Relaxed structures from a DFT study of Gd on Ce's site in CeO2 (Fm-3m)

They can include metastable forms and reference structures, such as a clean host or a free molecule. Learned potentials proposed many of the starting structures, and made any amorphous part.

A periodic cell (Ce19GdO40, charge -1), relaxed in r2SCAN:
60
Lattice="-2.7188 5.4377 8.1565 8.1565 5.4377 2.7188 -8.1565 5.4377 -2.7188" pbc="T T T"
O -6.775 6.816 -1.339
Gd 0 0.001 0.001
Ce -2.709 2.707 -0.001
Ce -5.444 5.437 -0.012
Ce 0 5.438 0.001
Ce -2.708 8.17 -0.002
O -4.077 4.076 1.355
O -1.36 4.084 1.353
O 1.353 4.083 1.361
O 4.069 4.082 1.367
O -6.796 6.794 1.368
O -4.078 6.8 1.355
O -1.359 6.794 1.353
O 1.353 6.794 1.362
O 4.067 6.797 1.366
O -4.086 9.519 1.361
O -1.379 9.5 1.381
O 1.38 9.498 1.38
Ce -0.002 2.708 2.71
Ce -2.719 5.439 2.713
Ce 2.713 5.437 2.721
Ce -5.436 8.157 2.72
Ce -0.002 8.17 2.71
Ce -2.705 10.877 2.712
O -1.366 4.08 4.068
O 1.356 4.076 4.081
O -4.077 6.795 4.07
O -1.364 6.796 4.067
O 1.356 6.8 4.079
O 4.071 6.794 4.078
O 6.779 6.817 4.1
O -9.495 9.498 4.058
O -6.786 9.521 4.079
O -4.072 9.514 4.079
O -1.352 9.519 4.09
O 1.36 9.519 4.089
O -4.073 12.239 4.078
O -1.351 12.233 4.091
Ce -0.013 5.438 5.446
Ce -2.715 8.144 5.447
Ce 2.721 8.157 5.438
Ce -5.429 10.877 5.436
Ce 0.002 10.876 5.446
Ce -2.716 13.607 5.448
O -4.099 6.817 6.779
O -1.339 6.817 6.777
O 1.368 6.795 6.798
O -6.784 9.519 6.791
O -4.071 9.52 6.796
O -1.358 9.52 6.804
O 1.362 9.514 6.803
O 4.079 9.521 6.789
O -6.785 12.234 6.791
O -4.07 12.23 6.798
O -1.358 12.231 6.805
O 1.361 12.239 6.802
Ce -0.008 8.147 8.16
Ce 2.727 10.878 8.169
Ce -0.009 13.608 8.159
O 4.058 9.498 9.496

A periodic cell (Ce19GdO40, charge +1), relaxed in r2SCAN with forces of up to 0.22 eV/Å left:
60
Lattice="-2.7188 5.4377 8.1565 8.1565 5.4377 2.7188 -8.1565 5.4377 -2.7188" pbc="T T T"
O -4.09 6.838 -1.338
Ce -2.697 2.685 -0.011
Ce -5.384 5.353 -0.007
Ce 0.017 5.44 0.014
Ce -2.736 8.117 0.03
Gd -0.189 10.668 0.006
O 1.365 1.357 0.73
O -6.804 6.787 1.076
O -4.067 4.058 1.342
O -1.361 4.06 1.344
O 1.383 4.074 1.385
O 4.112 4.16 1.381
O -4.083 6.756 1.374
O 1.358 6.798 1.357
O -1.443 9.416 1.406
O -4.122 9.5 1.363
O 1.344 9.497 1.411
O -1.347 6.752 1.464
Ce -0.077 2.763 2.702
Ce -2.72 5.436 2.746
Ce 2.715 5.458 2.722
Ce -5.436 8.166 2.682
Ce -2.725 10.875 2.72
Ce 0.008 8.151 2.759
O -1.342 4.092 4.046
O -9.518 9.505 4.041
O 1.328 4.07 4.105
O -4.07 6.843 4.057
O 1.367 6.778 4.071
O 4.083 6.787 4.065
O 6.789 6.767 4.116
O -6.786 9.549 4.088
O -4.084 9.533 4.088
O -1.364 9.542 4.078
O 1.373 9.505 4.102
O -4.085 12.248 4.091
O -1.362 12.263 4.097
O -1.354 6.811 4.35
Ce -2.777 8.227 5.443
Ce 2.743 8.158 5.428
Ce -5.44 10.903 5.445
Ce -0.007 10.902 5.394
Ce -2.725 13.594 5.449
Ce 0.054 5.382 5.456
O 1.352 12.282 6.684
O -4.075 6.784 6.76
O 1.36 6.853 6.776
O -6.785 9.533 6.79
O -4.068 9.51 6.796
O -1.312 9.527 6.769
O 4.113 9.544 6.777
O 1.429 9.6 6.782
O -4.079 12.192 6.845
O -1.362 12.229 6.808
O -1.361 6.802 7.377
Ce 2.761 10.931 8.138
Ce -0.023 13.608 8.145
Ce 0.176 8.347 8.151
O 4.01 9.422 9.469
O 1.358 12.275 9.475

A periodic cell (Ce19GdO40, charge +3), relaxed in r2SCAN with forces of up to 0.72 eV/Å left:
60
Lattice="-2.7188 5.4377 8.1565 8.1565 5.4377 2.7188 -8.1565 5.4377 -2.7188" pbc="T T T"
O -4.169 6.84 -1.344
Ce -2.672 2.691 -0.016
Ce -5.38 5.333 0.039
Ce 0.015 5.442 0.013
Ce -2.755 8.1 0.037
Gd -0.221 10.597 0.009
O 1.346 1.339 0.695
O -6.813 6.78 1.106
O -1.355 4.057 1.337
O -4.059 4.041 1.359
O 1.385 4.042 1.376
O 4.123 4.178 1.379
O -4.079 6.739 1.373
O 1.374 6.803 1.361
O -1.469 9.392 1.41
O -4.132 9.49 1.356
O 1.35 9.528 1.401
O -1.337 6.745 1.457
Ce -0.079 2.771 2.734
Ce 2.731 5.466 2.718
Ce -5.448 8.158 2.672
Ce -2.733 10.875 2.718
Ce -2.71 5.444 2.753
Ce 0.006 8.136 2.765
O -9.514 9.535 4.048
O -1.342 4.092 4.056
O 1.324 4.071 4.096
O 1.387 6.772 4.078
O 4.112 6.777 4.067
O 6.852 6.767 4.103
O -4.075 6.866 4.06
O 1.374 9.494 4.105
O -6.789 9.556 4.095
O -4.09 9.558 4.068
O -1.362 9.554 4.07
O -4.109 12.265 4.092
O -1.384 12.27 4.087
O -1.342 6.822 4.319
Ce 0.063 5.379 5.419
Ce 2.751 8.16 5.428
Ce -2.777 8.254 5.395
Ce -5.464 10.905 5.449
Ce -0.006 10.915 5.389
Ce -2.741 13.588 5.449
O 1.346 12.291 6.69
O -3.989 6.79 6.768
O 1.294 6.858 6.784
O -6.784 9.542 6.799
O -4.07 9.508 6.785
O -1.316 9.488 6.773
O 1.443 9.624 6.784
O 4.117 9.559 6.782
O -4.114 12.184 6.848
O -1.373 12.228 6.802
O -1.366 6.758 7.451
Ce 2.777 10.945 8.131
Ce -0.009 13.605 8.145
Ce 0.198 8.414 8.151
O 3.995 9.401 9.465
O 1.403 12.284 9.47

A periodic cell (Ce19GdO40, atomic moments summing to 0.9 μB), relaxed in r2SCAN:
60
Lattice="-2.7188 5.4377 8.1565 8.1565 5.4377 2.7188 -8.1565 5.4377 -2.7188" pbc="T T T"
O -6.771 6.816 -1.334
Gd 0.005 0.008 0.005
Ce -2.706 2.716 0.003
Ce -5.433 5.443 -0.003
Ce 0.006 5.444 0.005
Ce -2.706 8.169 0.003
O -4.073 4.079 1.362
O -1.355 4.086 1.358
O 1.359 4.088 1.362
O 4.073 4.082 1.372
O -6.792 6.797 1.37
O -4.074 6.807 1.362
O -1.354 6.8 1.358
O 1.359 6.802 1.364
O 4.073 6.799 1.371
O -4.077 9.523 1.365
O -1.376 9.505 1.387
O 1.387 9.508 1.385
Ce 0.003 2.715 2.716
Ce -2.715 5.443 2.717
Ce 2.718 5.441 2.726
Ce -5.433 8.162 2.723
Ce 0.005 8.169 2.715
Ce -2.706 10.88 2.724
O -1.361 4.085 4.072
O 1.362 4.077 4.082
O -4.07 6.799 4.076
O -1.361 6.801 4.076
O 1.366 6.805 4.083
O 4.079 6.798 4.082
O 6.784 6.817 4.105
O -9.491 9.505 4.062
O -6.784 9.527 4.084
O -4.072 9.516 4.085
O -1.345 9.524 4.09
O 1.363 9.523 4.09
O -4.072 12.244 4.083
O -1.349 12.239 4.092
Ce -0.002 5.441 5.442
Ce 2.725 8.162 5.444
Ce -5.425 10.882 5.441
Ce 0.006 10.882 5.45
Ce -2.711 13.607 5.449
Ce -2.711 8.154 5.45
O -4.098 6.818 6.78
O -1.334 6.815 6.779
O 1.366 6.8 6.801
O -6.783 9.52 6.794
O -4.066 9.524 6.803
O -1.355 9.522 6.806
O 1.365 9.518 6.804
O 4.084 9.525 6.797
O -6.781 12.237 6.793
O -4.066 12.237 6.804
O -1.353 12.236 6.808
O 1.366 12.245 6.806
Ce -0.004 8.152 8.163
Ce 2.724 10.88 8.169
Ce -0.003 13.607 8.161
O 4.064 9.507 9.499

A periodic cell (Ce19GdO40, charge +2, atomic moments summing to 0.9 μB), relaxed in r2SCAN with forces of up to 0.34 eV/Å left:
60
Lattice="-2.7188 5.4377 8.1565 8.1565 5.4377 2.7188 -8.1565 5.4377 -2.7188" pbc="T T T"
O -4.152 6.844 -1.343
Ce -2.684 2.688 -0.015
Ce -5.375 5.333 0.031
Ce 0.011 5.441 0.011
Ce -2.746 8.102 0.034
Gd -0.227 10.607 0.013
O 1.345 1.346 0.679
O -6.81 6.779 1.084
O -1.357 4.058 1.339
O -4.064 4.045 1.353
O 1.388 4.046 1.373
O 4.119 4.181 1.381
O -4.077 6.749 1.372
O 1.373 6.8 1.356
O -1.464 9.391 1.412
O -4.131 9.494 1.357
O 1.345 9.527 1.412
O -1.338 6.742 1.47
Ce -0.081 2.772 2.735
Ce -2.715 5.438 2.748
Ce 2.727 5.466 2.722
Ce -5.442 8.165 2.68
Ce -2.726 10.881 2.716
Ce 0.011 8.143 2.758
O -1.345 4.094 4.047
O -9.518 9.531 4.05
O 1.332 4.069 4.1
O 1.383 6.773 4.064
O 4.11 6.781 4.065
O 6.842 6.765 4.109
O -4.075 6.853 4.054
O -4.084 9.55 4.073
O 1.371 9.493 4.111
O -6.787 9.553 4.088
O -1.361 9.555 4.069
O -4.115 12.258 4.091
O -1.38 12.268 4.102
O -1.346 6.818 4.346
Ce 0.062 5.37 5.42
Ce -2.786 8.249 5.399
Ce 2.744 8.156 5.425
Ce -5.456 10.9 5.445
Ce -0.007 10.914 5.389
Ce -2.734 13.593 5.452
O 1.345 12.294 6.679
O -4.009 6.78 6.762
O 1.3 6.864 6.78
O -6.781 9.537 6.792
O -4.069 9.51 6.789
O -1.309 9.488 6.768
O 1.446 9.625 6.785
O 4.121 9.552 6.781
O -1.373 12.225 6.806
O -4.109 12.182 6.85
O -1.374 6.775 7.475
Ce 2.781 10.951 8.136
Ce -0.016 13.611 8.145
Ce 0.212 8.405 8.151
O 4.001 9.401 9.465
O 1.392 12.286 9.467

A periodic cell (Ce19GdO40, charge +1), relaxed in r2SCAN with forces of up to 0.26 eV/Å left:
60
Lattice="-2.7188 5.4377 8.1565 8.1565 5.4377 2.7188 -8.1565 5.4377 -2.7188" pbc="T T T"
O -6.786 6.805 -0.748
Ce -2.675 2.643 -0.036
Ce -5.253 5.221 -0.018
Ce -0.005 5.456 0.002
Ce -2.721 8.145 0.012
Gd -0.068 10.781 -0.021
O -6.784 6.808 0.756
O 1.317 4.075 1.343
O -1.412 4.158 1.343
O 1.431 9.494 1.347
O -4.029 3.997 1.371
O 4.064 4.048 1.372
O -4.098 6.761 1.383
O -1.366 6.828 1.399
O 1.349 6.797 1.363
O -4.095 9.507 1.356
O -1.387 9.501 1.395
Ce -0.198 2.918 2.723
Ce 2.693 5.438 2.707
Ce -2.754 5.505 2.748
Ce -5.38 8.242 2.726
Ce 0.012 8.173 2.721
Ce -2.691 10.895 2.701
O 4.082 6.753 4.03
O -9.502 9.481 4.044
O 1.305 4.085 4.116
O -1.435 4.171 4.092
O -4.084 6.842 4.087
O 1.361 6.8 4.076
O 6.805 6.853 4.074
O -6.773 9.54 4.094
O -4.057 9.532 4.066
O -1.347 9.549 4.086
O 1.396 9.526 4.107
O -4.058 12.245 4.064
O -1.343 12.296 4.11
O -1.355 6.841 4.175
Ce 2.727 8.137 5.438
Ce -0.063 10.824 5.437
Ce -5.403 10.876 5.428
Ce -0.001 5.467 5.501
Ce -2.712 8.152 5.487
Ce -2.739 13.607 5.458
O 1.351 12.251 6.521
O -4.089 6.772 6.758
O 1.388 6.82 6.791
O -6.714 9.425 6.771
O -4.035 9.499 6.794
O -1.334 9.52 6.786
O 1.335 9.521 6.821
O 4.042 9.541 6.796
O -6.797 12.167 6.773
O -4.083 12.225 6.81
O -1.369 12.209 6.81
O -1.318 6.816 7.037
Ce 2.725 10.867 8.133
Ce -0.016 13.583 8.107
Ce 0.055 8.194 8.16
O 1.34 12.185 9.412
O 4.045 9.483 9.512

A periodic cell (Ce38GdO78, charge -1), relaxed in r2SCAN:
117
Lattice="-8.1565 5.4377 8.1565 -8.1565 -8.1565 5.4377 8.1565 5.4377 8.1565" pbc="T T T"
Gd 0 0 0
O -1.379 -1.38 1.379
Ce -2.708 0 2.709
O -4.077 -4.078 4.074
O -4.079 -1.363 4.08
O -1.356 -1.359 4.088
O -4.079 1.363 4.078
O -1.357 1.355 4.092
O 1.358 1.355 4.091
Ce -5.448 -5.448 5.439
Ce -2.72 -2.719 5.435
Ce -5.436 0.002 5.437
Ce -0.001 0 5.442
Ce -2.719 2.717 5.439
Ce 2.719 2.718 5.439
O -6.777 -6.778 6.817
O -6.8 -4.068 6.796
O -4.078 -4.076 6.801
O -6.795 -1.359 6.798
O -4.078 -1.359 6.797
O -1.362 -1.359 6.798
O -6.799 1.349 6.797
O -4.078 1.358 6.793
O -1.359 1.36 6.805
O 1.359 1.36 6.805
O -6.778 4.06 6.777
O -4.066 4.081 6.799
O -1.356 4.077 6.798
O 1.355 4.076 6.797
O 4.066 4.082 6.8
Ce -8.157 -5.451 8.148
Ce -5.436 -2.721 8.157
Ce -8.157 -0.005 8.155
Ce -2.721 0.001 8.159
Ce -5.448 2.73 8.156
Ce 0 2.717 8.161
Ce -2.714 5.438 8.157
O -9.52 -4.079 9.518
O -6.794 -4.079 9.519
O -4.079 -4.081 9.515
O -9.516 -1.367 9.517
O -6.797 -1.367 9.516
O -4.079 -1.355 9.514
O -1.357 -1.36 9.506
O -9.513 1.346 9.511
O -6.8 1.346 9.512
O -4.077 1.359 9.519
O -1.364 1.363 9.518
O 1.363 1.362 9.517
O -6.777 4.058 9.534
O -4.067 4.082 9.513
O -1.354 4.079 9.518
O 1.355 4.079 9.518
O 4.067 4.081 9.512
Ce -8.157 -2.723 10.873
Ce -2.709 -2.718 10.887
Ce -10.875 -0.001 10.874
Ce -5.437 -0.002 10.874
Ce 0 -0.009 10.888
Ce -8.157 2.729 10.862
Ce -2.719 2.721 10.876
Ce 2.719 2.72 10.877
Ce -5.448 5.437 10.864
Ce 0 5.443 10.877
O -12.223 -1.362 12.238
O -9.512 -1.36 12.232
O -6.803 -1.36 12.233
O -4.09 -1.362 12.237
O -1.38 -1.338 12.217
O -9.52 1.357 12.234
O -6.793 1.357 12.233
O -4.08 1.36 12.232
O -1.357 1.373 12.239
O 1.357 1.373 12.24
O -6.8 4.079 12.245
O -4.077 4.074 12.236
O -1.36 4.086 12.234
O 1.36 4.086 12.234
O -4.077 6.801 12.236
O -1.363 6.798 12.232
O 1.363 6.798 12.233
Ce -5.442 -2.718 13.593
Ce -8.157 0.002 13.589
Ce -2.709 -0.011 13.594
Ce -5.436 2.719 13.592
Ce 0 2.724 13.595
Ce -2.72 5.44 13.594
Ce 0 8.17 13.603
O -9.515 1.359 14.946
O -6.798 1.359 14.946
O -4.079 6.795 14.949
O -1.379 9.497 14.933
O -12.222 -1.362 14.95
O -9.511 -1.357 14.953
O -6.801 -1.357 14.952
O -4.09 -1.362 14.951
O -1.378 -1.34 14.974
O -4.079 1.361 14.957
O -1.357 1.37 14.953
O -6.795 4.079 14.952
O -4.079 4.079 14.954
O -1.362 4.079 14.953
O -1.357 6.787 14.954
Ce -10.876 0.001 16.311
Ce -5.438 0.002 16.312
Ce -8.156 2.72 16.309
Ce -2.72 2.717 16.314
Ce -5.437 5.438 16.315
Ce -2.708 8.167 16.312
O -9.514 1.364 17.659
O -6.799 1.364 17.659
O -4.078 1.357 17.672
O -6.8 4.078 17.663
O -4.077 4.083 17.67
O -4.08 6.797 17.676
Ce -5.449 2.72 19.042
O -6.778 4.099 20.372

A periodic cell (Ce38GdO78, charge +1), relaxed in r2SCAN with forces of up to 0.10 eV/Å left:
117
Lattice="-8.1565 5.4377 8.1565 -8.1565 -8.1565 5.4377 8.1565 5.4377 8.1565" pbc="T T T"
O -1.45 -1.451 1.403
Ce -2.724 0.007 2.721
O 1.368 1.364 3.8
O -3.997 -3.999 4.061
O -4.062 -1.324 4.077
O -1.322 -1.326 4.09
O -4.069 1.377 4.08
O -1.346 1.387 4.111
O -6.795 -6.789 4.663
Ce -5.249 -5.247 5.431
Ce -2.653 -2.656 5.445
Ce -5.426 0.015 5.438
Ce 0.012 0.013 5.425
Ce -2.71 2.717 5.447
Ce 2.726 2.729 5.405
O -6.79 -6.794 6.162
O 1.363 1.364 6.687
O -6.745 -4.08 6.811
O -3.999 -3.996 6.809
O -6.786 -1.363 6.792
O -4.063 -1.315 6.8
O -1.332 -1.335 6.79
O -6.796 1.359 6.804
O -4.081 1.391 6.802
O -1.354 1.37 6.813
O -6.812 4.07 6.772
O -4.077 4.103 6.815
O -1.366 4.096 6.791
O 1.346 4.079 6.791
O 4.035 4.074 6.778
Ce -8.218 -5.386 8.146
Ce -0.003 2.737 8.136
Ce -5.434 -2.688 8.172
Ce -8.154 -0.003 8.156
Ce -2.723 0.018 8.155
Ce -5.465 2.731 8.164
O -9.516 -4.079 9.492
O -6.812 -4.07 9.524
O -4.08 -4.083 9.507
O -9.513 -1.373 9.515
O -6.789 -1.352 9.517
O -4.076 -1.348 9.519
O -1.354 -1.33 9.495
O -9.515 1.32 9.514
O -6.799 1.367 9.518
O -4.082 1.381 9.521
O -1.364 1.374 9.54
O 1.335 1.363 9.453
O -4.077 4.102 9.515
O -1.37 4.093 9.506
O 1.338 4.083 9.51
O 4.035 4.076 9.504
O -6.813 4.083 9.579
Ce -8.15 -2.71 10.879
Ce -2.724 -2.716 10.876
Ce -10.845 0 10.858
Ce -5.429 0.013 10.883
Ce -0.063 0.049 10.882
Ce -8.145 2.715 10.885
Ce -2.713 2.724 10.878
Ce 2.717 2.751 10.851
Ce -5.381 5.378 10.877
Ce 0.003 5.442 10.873
O -6.796 -1.35 12.233
O -4.076 -1.361 12.237
O -1.365 -1.377 12.198
O -12.232 -1.308 12.214
O -9.512 -1.347 12.238
O -9.475 1.378 12.241
O -6.767 1.368 12.242
O -4.053 1.356 12.247
O -1.336 1.362 12.241
O 1.41 1.361 12.192
O -4.065 4.072 12.218
O -1.345 4.076 12.235
O 1.37 4.081 12.231
O -1.353 6.803 12.234
O 1.367 6.798 12.235
O -6.76 4.09 12.31
O -4.069 6.778 12.252
Ce -10.863 -2.69 13.597
Ce -5.444 -2.72 13.582
Ce -8.142 0.016 13.602
Ce -2.708 -0.03 13.593
Ce -5.421 2.709 13.619
Ce 0.027 2.73 13.59
Ce -2.706 5.436 13.603
Ce 0.006 8.147 13.596
O -4.076 -1.363 14.947
O -1.338 1.357 14.941
O -4.072 4.08 14.948
O -1.346 4.057 14.947
O -1.447 9.426 14.915
O -6.796 -1.354 14.955
O -1.36 -1.376 14.997
O -12.236 -1.303 14.98
O -9.517 -1.347 14.956
O -9.473 1.379 14.967
O -6.777 1.369 14.956
O -4.058 1.352 14.967
O -4.093 6.787 14.963
O -1.36 6.755 14.955
O -6.786 4.086 15.072
Ce -10.846 0.009 16.328
Ce -5.432 -0.003 16.309
Ce -8.15 2.721 16.347
Ce -2.72 2.728 16.307
Ce -5.433 5.438 16.334
Ce -2.759 8.121 16.305
Gd -0.197 10.679 16.317
O -9.5 1.376 17.668
O -6.772 1.365 17.661
O -4.075 1.365 17.701
O -4.077 4.06 17.653
O -4.098 6.779 17.677
O -6.794 4.083 17.951
Ce -5.388 2.659 19.049

A periodic cell (Ce38GdO78, atomic moments summing to 0.9 μB), relaxed in r2SCAN:
117
Lattice="-8.1565 5.4377 8.1565 -8.1565 -8.1565 5.4377 8.1565 5.4377 8.1565" pbc="T T T"
Gd 0 0 0
O -1.378 -1.38 1.378
Ce -2.708 0 2.71
O -4.078 -4.079 4.075
O -4.078 -1.363 4.079
O -1.357 -1.36 4.087
O -4.079 1.361 4.077
O -1.356 1.355 4.091
O 1.357 1.355 4.09
Ce -5.449 -5.447 5.439
Ce -2.721 -2.719 5.435
Ce -5.436 0.002 5.437
Ce -0.001 -0.001 5.442
Ce -2.72 2.717 5.438
Ce 2.721 2.718 5.439
O -6.776 -6.777 6.818
O -6.8 -4.068 6.797
O -4.077 -4.077 6.8
O -6.794 -1.359 6.798
O -4.08 -1.36 6.797
O -1.361 -1.36 6.798
O -6.8 1.349 6.797
O -4.077 1.358 6.794
O -1.36 1.36 6.805
O 1.36 1.359 6.804
O -6.776 4.058 6.777
O -4.068 4.08 6.799
O -1.356 4.076 6.798
O 1.354 4.075 6.797
O 4.068 4.08 6.801
Ce -8.158 -5.45 8.147
Ce -5.436 -2.721 8.157
Ce -8.156 -0.003 8.155
Ce -2.721 0 8.159
Ce -5.448 2.728 8.156
Ce 0 2.717 8.161
Ce -2.715 5.437 8.158
Ce 2.715 5.437 8.155
O -9.52 -4.08 9.517
O -6.794 -4.08 9.518
O -4.079 -4.081 9.515
O -9.515 -1.367 9.516
O -6.798 -1.367 9.516
O -4.078 -1.356 9.516
O -1.357 -1.36 9.507
O -9.515 1.346 9.511
O -6.799 1.347 9.513
O -4.078 1.359 9.518
O -1.362 1.361 9.518
O 1.362 1.361 9.517
O -6.779 4.058 9.534
O -4.066 4.08 9.513
O -1.355 4.078 9.518
O 1.356 4.079 9.518
O 4.066 4.08 9.513
Ce -8.157 -2.723 10.873
Ce -2.71 -2.719 10.886
Ce -10.875 -0.001 10.873
Ce -5.437 -0.001 10.873
Ce 0.001 -0.009 10.889
Ce -8.157 2.727 10.862
Ce -2.719 2.72 10.877
Ce 2.719 2.719 10.877
Ce -5.446 5.437 10.864
Ce 0 5.442 10.877
O -12.223 -1.361 12.238
O -9.513 -1.36 12.232
O -6.802 -1.36 12.233
O -4.091 -1.361 12.238
O -1.378 -1.339 12.217
O -9.519 1.358 12.234
O -6.794 1.357 12.232
O -4.078 1.359 12.233
O -1.358 1.372 12.238
O 1.358 1.372 12.239
O -6.799 4.078 12.244
O -4.079 4.075 12.235
O -1.359 4.086 12.235
O 1.359 4.085 12.235
O -4.077 6.8 12.235
O -1.363 6.799 12.232
O 1.363 6.799 12.233
Ce -8.156 0.002 13.589
Ce -2.708 -0.01 13.594
Ce -5.435 2.718 13.592
Ce 0 2.721 13.595
Ce -2.721 5.44 13.593
Ce 0.001 8.168 13.604
O -12.225 -1.362 14.95
O -9.517 1.359 14.946
O -6.796 1.359 14.946
O -1.38 9.496 14.932
O -9.511 -1.357 14.954
O -6.801 -1.357 14.953
O -4.088 -1.361 14.951
O -1.379 -1.34 14.974
O -4.079 1.36 14.956
O -1.357 1.37 14.954
O -6.795 4.078 14.952
O -4.077 4.078 14.954
O -1.362 4.078 14.953
O -4.08 6.795 14.95
O -1.357 6.787 14.954
Ce -10.877 0.001 16.312
Ce -5.437 0.002 16.313
Ce -8.155 2.719 16.309
Ce -2.721 2.716 16.314
Ce -5.436 5.438 16.316
Ce -2.709 8.165 16.311
O -9.513 1.363 17.66
O -6.8 1.363 17.66
O -4.077 1.358 17.673
O -6.799 4.079 17.663
O -4.079 4.081 17.671
O -4.078 6.798 17.675
Ce -5.449 2.719 19.041
O -6.779 4.098 20.372

A periodic cell (Ce38GdO78, charge +2, atomic moments summing to 0.9 μB), relaxed in r2SCAN with forces of up to 0.12 eV/Å left:
117
Lattice="-8.1565 5.4377 8.1565 -8.1565 -8.1565 5.4377 8.1565 5.4377 8.1565" pbc="T T T"
O -1.475 -1.472 1.411
Ce -2.731 0.005 2.729
O 1.363 1.365 3.817
O -3.986 -3.987 4.064
O -4.062 -1.323 4.075
O -1.318 -1.319 4.092
O -4.076 1.369 4.082
O -1.357 1.391 4.118
O -6.814 -6.812 4.756
Ce -5.2 -5.197 5.437
Ce -2.64 -2.641 5.446
Ce -5.432 0.008 5.438
Ce 0.012 0.015 5.435
Ce 2.72 2.73 5.413
Ce -2.719 2.71 5.459
O -6.812 -6.808 6.122
O 1.359 1.364 6.692
O -6.744 -4.128 6.81
O -3.987 -3.982 6.816
O -6.79 -1.38 6.796
O -4.068 -1.312 6.8
O -1.334 -1.333 6.791
O -6.801 1.371 6.806
O -4.093 1.393 6.806
O -1.362 1.37 6.811
O -6.819 4.112 6.774
O -4.083 4.101 6.811
O -1.377 4.101 6.801
O 1.339 4.08 6.793
O 4.024 4.07 6.78
Ce -2.741 0.02 8.15
Ce -0.013 2.745 8.131
Ce -8.24 -5.371 8.2
Ce -5.439 -2.685 8.183
Ce -8.158 -0.003 8.159
Ce -5.47 2.743 8.169
O -9.525 -4.074 9.51
O -6.821 -4.06 9.531
O -4.084 -4.086 9.51
O -9.515 -1.373 9.517
O -4.086 -1.353 9.52
O -6.793 -1.342 9.521
O -1.37 -1.33 9.489
O -9.526 1.309 9.519
O -6.806 1.388 9.521
O -4.094 1.383 9.522
O -1.379 1.377 9.527
O 1.32 1.362 9.451
O -4.083 4.102 9.527
O -1.379 4.095 9.509
O 1.331 4.08 9.512
O 4.02 4.066 9.507
O -6.82 4.128 9.58
Ce -0.087 0.062 10.827
Ce 2.707 2.747 10.846
Ce -8.158 -2.701 10.891
Ce -2.731 -2.72 10.873
Ce -10.849 -0.004 10.854
Ce -5.431 0.017 10.886
Ce -8.146 2.71 10.893
Ce -2.719 2.722 10.88
Ce -5.37 5.36 10.934
Ce -0.005 5.433 10.874
O -6.802 -1.35 12.237
O -4.06 -1.365 12.237
O -1.322 -1.383 12.198
O -12.293 -1.306 12.219
O -9.541 -1.343 12.243
O -4.053 1.348 12.249
O 1.411 1.299 12.197
O -9.473 1.382 12.241
O -6.77 1.364 12.245
O -1.338 1.359 12.233
O 1.368 4.049 12.232
O -4.062 4.061 12.234
O -1.344 4.071 12.238
O -1.353 6.803 12.239
O 1.361 6.779 12.236
O -6.756 4.082 12.319
O -4.065 6.771 12.261
Ce -10.883 -2.695 13.603
Ce -5.448 -2.724 13.583
Ce -8.15 0.015 13.606
Ce -2.697 -0.032 13.593
Ce -5.422 2.694 13.63
Ce 0.02 2.715 13.59
Ce -2.7 5.428 13.613
Ce 0.002 8.139 13.593
O -4.063 -1.373 14.947
O -1.339 1.354 14.949
O -1.344 4.049 14.948
O -1.47 9.404 14.912
O -6.803 -1.36 14.956
O -1.32 -1.38 14.996
O -12.292 -1.3 14.98
O -9.544 -1.349 14.961
O -4.057 1.341 14.962
O -9.473 1.378 14.97
O -6.78 1.361 14.958
O -4.074 4.074 14.954
O -1.363 6.745 14.959
O -4.101 6.779 14.967
O -6.791 4.08 15.075
Ce -10.849 0.005 16.339
Ce -5.434 -0.02 16.302
Ce -8.154 2.713 16.344
Ce -2.721 2.728 16.3
Ce -5.442 5.431 16.331
Ce -2.78 8.101 16.308
Gd -0.256 10.621 16.321
O -6.772 1.347 17.655
O -9.505 1.374 17.671
O -4.075 1.351 17.689
O -4.076 4.047 17.651
O -4.112 6.766 17.682
O -6.802 4.074 17.945
Ce -5.375 2.634 18.997

A periodic cell (Ce19GdO40, charge +2, atomic moments summing to 0.9 μB), relaxed in r2SCAN with forces of up to 0.32 eV/Å left:
60
Lattice="-2.7188 5.4377 8.1565 8.1565 5.4377 2.7188 -8.1565 5.4377 -2.7188" pbc="T T T"
O -4.078 6.795 -1.354
O -4.09 4.043 -1.334
O -6.769 6.783 -1.32
Ce -5.452 5.45 -0.001
Ce -2.708 8.164 -0.014
Gd 0.021 10.8 0.075
Ce -2.707 2.97 0.224
O -1.259 6.839 1.328
O 1.619 6.763 1.334
O 1.35 9.483 1.346
O 1.321 4.046 1.364
O -4.101 4.167 1.409
O -1.344 4.189 1.444
O -6.788 6.768 1.399
O -4.035 6.845 1.399
O -4.115 9.524 1.354
O -1.421 9.515 1.374
Ce 0.008 2.696 2.733
Ce 0.025 8.17 2.686
Ce -2.728 10.879 2.672
Ce 2.654 5.322 2.777
Ce -2.694 5.516 2.764
Ce -5.435 8.127 2.75
O 4.033 6.831 3.982
O 6.784 6.88 4.037
O 1.351 9.479 4.034
O -4.138 12.176 4.022
O -1.372 12.241 4.04
O 1.341 4.034 4.095
O -1.377 4.103 4.105
O 1.325 6.734 4.07
O -1.351 6.849 4.058
O -9.489 9.501 4.073
O -6.783 9.479 4.082
O -4.073 9.489 4.076
O -1.353 9.544 4.065
O -4.065 6.743 4.162
Ce -0.063 5.423 5.448
Ce 2.665 8.067 5.379
Ce -2.667 8.24 5.381
Ce -5.452 10.871 5.44
Ce -0.016 10.873 5.409
Ce -2.722 13.568 5.418
O 1.325 9.39 6.705
O 4.083 9.405 6.722
O 1.247 6.731 6.804
O -4.748 6.769 6.805
O -1.601 6.84 6.778
O -4.051 9.479 6.838
O -1.345 9.557 6.789
O -4.081 12.215 6.77
O -1.376 12.257 6.77
O 1.336 12.157 6.855
Ce 2.705 10.588 7.934
Ce -2.677 10.904 8.14
Ce -0.04 13.661 8.081
Ce -0.075 8.105 8.161
O 1.309 9.537 9.468
O 4.069 9.516 9.452
O 2.034 12.229 9.512
